GGA-PBEsol run on NaAuO2 (space group Cmcm), (100) surface, 7.2 Å film finished: theoretical minimum vertical band gap = 1.346 eV
HSE06 hybrid DFT run on MgCd2Hg2Se5 (space group I-4m2), (100) facet, 8.6 Å film finished: theoretical minimum vertical band gap = 1.759 eV
HSE06+D3 run on Sb6S3Se2Te4 (space group Cm), 2D form, 1 layer finished: theoretical minimum vertical band gap = 1.218 eV
HSE06 hybrid DFT run on SnGe3 (space group Pmm2), (110) facet, 3.5 Å film, hydrogen-capped finished: theoretical minimum vertical band gap = 3.572 eV
HSE03 run on orthorhombic CdSnO3 finished: theoretical minimum vertical band gap = 2.384 eV; vs expt.: optical gap = 3.0 eV (at an unstated temperature)
HSE06@PBE run on Pb4STe3 (space group C2/m), (100) surface, 21.8 Å film finished: theoretical minimum vertical band gap = 1.226 eV
HSEsol run on Li2PbO3 (space group C2/c) finished: theoretical minimum vertical band gap = 2.524 eV
HSE06 hybrid DFT run on In4GaP4As (space group Imm2), (100) facet, 6.2 Å film finished: theoretical minimum vertical band gap = 1.460 eV
HSE06 hybrid DFT run on Ta2Se3 (space group P21/m), (110) facet, 11.9 Å film finished: theoretical minimum vertical band gap = 0.305 eV
HSE06 hybrid DFT run on Pb3SeTe2 (space group P4/nmm), (100) facet, 11.3 Å film finished: theoretical minimum vertical band gap = 1.173 eV
HSE06+D3(BJ) run on BiTe2 (space group C2/m) finished: theoretical minimum vertical band gap = 0.727 eV, hole effective mass (harmonic mean over directions) = 0.161 m₀
r2SCAN+rVV10 run on TlGeF2Br (space group P21/m), 2D form, 1 layer (remark: doubtful: the cell may not be fully relaxed) finished: theoretical minimum vertical band gap = 3.206 eV